Computed values

Calculations on Hg₂MgCd₅Te₈ (space group Pm, No. 6) with DFT-PBEsol yield a volume of 34.2 Å³ per atom. Calculations on Ir₈Ni (space group Immm, No. 71) with DFT (r2SCAN) yield a volume of 13.9 Å³ per atom. Calculations on MoPt (space group Pmma, No. 51) with DFT-PBEsol yield a volume of 14.9 Å³ per atom. With HSE06+D3, we obtain for WMoS₃Se (space group Pmc2₁, No. 26) a volume of 18.5 Å³ per atom. With DFT (r2SCAN), we obtain for KTiO₆I (space group P312, No. 149) a volume of 15.2 Å³ per atom. With DFT (r2SCAN), we obtain for Ag4Si2Te5Se (space group Cm) a volume of 29.4 Å³ per atom. With SevenNet-l3i5 (machine-learned potential), we obtain for HfTa5Mo4 (space group P4/mmm) a volume of 17.6 Å³ per atom. With hybrid DFT (HSE06), we obtain for Zr₆N₅O (space group C2/m, No. 12) a volume of 11.9 Å³ per atom. Calculations on In3Al2AsSb4 (space group I-4m2) with DFT-PBEsol yield a volume of 30.9 Å³ per atom. With DFT-PBEsol, we obtain for ZnCd₅SnO₈ (space group Immm, No. 71) a volume of 13.3 Å³ per atom. With DFT-PBEsol, we obtain for Sr2CdO3 (space group Immm) a volume of 16.0 Å³ per atom. Calculations on Lu₂AlGaC₂ (space group Pm, No. 6) with SG4 yield a volume of 14.8 Å³ per atom. With r²SCAN+D3(BJ), we obtain for In₄SbSe₃ (space group I4/mmm, No. 139) a volume of 25.3 Å³ per atom. With DFT-PBEsol, we obtain for Hf₆MnP₂ (space group P6̄2m, No. 189) a volume of 17.5 Å³ per atom. With SevenNet-l3i5 (machine-learned potential), we obtain for InGa₃P₃As (space group R3m, No. 160) a volume of 22.9 Å³ per atom. With SevenNet-0 (machine-learned potential), we obtain for Ti2Ru3Sb2 (space group R3m) a volume of 17.3 Å³ per atom. With DFT-PBEsol, we obtain for Rb₂KRhCl₆ (space group P3̄m1, No. 164) a volume of 32.0 Å³ per atom. Calculations on PbGe₈C (space group Cm, No. 8) with DFT-PBEsol yield a volume of 22.2 Å³ per atom. Measurements on In2Te5 (C2/c) find a volume of 35.19 Å³/atom (diffraction). Calculations on diindium pentatelluride (In₂Te₅) (space group C2/m, No. 12) with PET-MAD-S 1.6+D3(BJ) (machine-learned potential) yield a volume of 34.1 Å³ per atom. Calculations on Bi₄Sb₂Se₉ (space group P1̄, No. 2) with PET-OMat-S+D3(BJ) (machine-learned potential) yield a volume of 27.7 Å³ per atom. With SevenNet-0 (machine-learned potential), we obtain for CoNi₄ (space group R3̄m, No. 166) a volume of 10.9 Å³ per atom. Calculations on Ag2LiPO4 (space group I-4) with DFT (r2SCAN) yield a volume of 12.2 Å³ per atom. Calculations on Al₄GaP₃As₂ (space group Cm, No. 8) with hybrid DFT (HSE06) yield a volume of 21.4 Å³ per atom. With DFT (r2SCAN), we obtain for CrCo5 (space group Pm) (remark: doubtful) a volume of 10.9 Å³ per atom.